Calculated properties

* monoclinic Mo3Ni2 (No. 12): DFT (PBEsol) (remark: without LO-TO splitting) highest zone-center phonon frequency 280 cm⁻¹
* trigonal CaSnF6 (No. 149): DD-RSH-CAM calculated band gap 12.80 eV
* tetragonal Mg4ZnAl (No. 97): BLYP+SOC density of states within about 0.2 eV of the Fermi level 0.403 states/eV per atom
* AuAsO2 (P21/m): OFR2 calculated band gap 1.31 eV
* tetragonal BaRh2P2 (No. 139): HISS density of states within about 0.2 eV of the Fermi level 0.378 states/eV per atom
* Sr3LaY3O9 (R3), on the lattice of Ba3LaY3O9: r2SCAN meta-GGA lowest optical phonon at the zone centre (negative if imaginary) 32.65 cm⁻¹, mean electronic relative permittivity 3.668, long-wavelength refractive index (mean over directions) 1.915, birefringence (extraordinary less ordinary index) 0.015
* tetragonal KBiSn2O6 (No. 99): DFT-LDA (remark: doubtful: it includes the strain energy of another functional's geometry) formation energy -1.84 eV per atom
* trigonal HfSTe (No. 164): r²SCAN+rVV10+SOC volume 26.2 Å³ per atom
* KNaNb2O6 (Pm), -0.75% biaxial strain in the (001) plane: DFT (PBEsol) (remark: without LO-TO splitting) highest zone-center phonon frequency 856 cm⁻¹
* AgInSb (Ima2): r²SCAN-L volume 24.2 Å³ per atom
* triclinic Ca2Zr2PbGeO10 (No. 1): DFT-LDA volume 13.1 Å³ per atom
* tetragonal TiWRu4Al2 (No. 123): HSE06 hybrid DFT volume 13.8 Å³ per atom
* trigonal MgZnO2 (No. 156), superlattice with 4/4 periodicity: DFT (PBEsol) mean lattice thermal conductivity at 300 K 28.79 W/(m K), lattice thermal conductivity across the c axis at 300 K 36.80 W/(m K), lattice thermal conductivity along the c axis at 300 K 12.76 W/(m K), mean lattice thermal conductivity at 300 K with a single isotope of each element 31.27 W/(m K)
* bixbyite Al2O3 (Ia-3): DFT (PBEsol) (remark: without LO-TO splitting) highest zone-center phonon frequency 795 cm⁻¹ [experimental value: Al2O3 (corundum, R-3c): highest zone-centre phonon = 751 cm⁻¹ (ceramic, Raman backscattering)]
* chalcopyrite CuBSe2 (I-42d), -4.5% biaxial strain in the (100) plane: vdW-DF-cx energy relative to the unstrained cell 30.17 meV/atom, mean in-plane stress, positive in tension -6.211 GPa
* triclinic PbCd5Te2S4 (No. 1): SOGGA volume 28.2 Å³ per atom
* monoclinic LaLuY2O6 (No. 6): r2SCAN meta-GGA shortest distance from Y to its first shell of neighbours 2.173 Å, longest distance from Y to its first shell of neighbours 2.552 Å
* monoclinic In2Ga2SSe3 (No. 6): r²SCAN+D3(BJ) lattice constant a 6.664 Å, lattice constant b 3.818 Å, lattice constant c 8.521 Å, density 5.057 g/cm³, mean distance to the nearest neighbour 2.459 Å, β of the conventional cell 104.9 °
* tetragonal Co4Zn (No. 87): DFT (PBEsol) lowest optical phonon at the zone centre (negative if imaginary) 180.9 cm⁻¹
* hexagonal FeB (No. 187), ε_biax = +1.5% in the (11-20) plane: PET-OMAD-S (machine-learned potential) volume 8.1 Å³ per atom [experimental value: unstrained FeB (Pnma): volume = 8.23 Å³/atom (300 K, diffraction)]
* tetragonal In2GaP3 (No. 119), under an applied pressure of 4 GPa: DFT (PBEsol) calculated smallest direct gap 1.016 eV
* rhombohedral SbAlO3 (No. 160): AM05 mean electronic relative permittivity 5.036, long-wavelength refractive index (mean over directions) 2.244, birefringence (extraordinary less ordinary index) -0.131
* rhombohedral Ba3SiSe4O (No. 160): DFT (PBEsol) bulk modulus 38 GPa
* rhombohedral Rb4ZnP2 (No. 166): DFT (PBEsol) hole mass (harmonic mean over directions) 1.759 m_e, shear modulus (Hill average) 7.64 GPa, Young's modulus (Hill average) 19.81 GPa, elastic constant C11 28.68 GPa, elastic constant C12 10.58 GPa
* orthorhombic TiVTa2O8 (No. 44): r2SCAN meta-GGA mean distance from V to its 6 nearest neighbours 2.052 Å
* orthorhombic ZnCdAt4 (No. 17), +3.6% shear deformation between [010] and [001]: r²SCAN+D3(BJ) energy relative to the unstrained cell 1.820 meV/atom, shear stress 0.388 GPa
* Ca3AlN3 (P4/mmm): PET-MAD-S 1.6 (machine-learned potential) volume 16.2 Å³ per atom
* rhombohedral Ba2CuO2F (No. 166), ε_biax = -1% in the (0001) plane: DFT (PBEsol) volume 20.9 Å³ per atom
* rhombohedral In3Al2P2Sb3 (No. 160): SevenNet-0 (machine-learned potential) elastic constant C44 14.89 GPa, Poisson's ratio (Hill average) 0.338, Vickers hardness (empirical estimate) 2.517 GPa, longitudinal speed of sound in a polycrystal 3.851 km/s, transverse speed of sound in a polycrystal 1.906 km/s, elastic Debye temperature 205.3 K
* tetragonal Rh2AgZn3 (No. 123): MS2 density of states within about 0.2 eV of the Fermi level 0.240 states/eV per atom
* YVSe4 (I41/amd): DFT (PBEsol) lowest optical phonon at the zone centre (negative if imaginary) -33.96 cm⁻¹
* trigonal WNbS3Te (No. 156): HSE06+D3(BJ) volume 18.8 Å³ per atom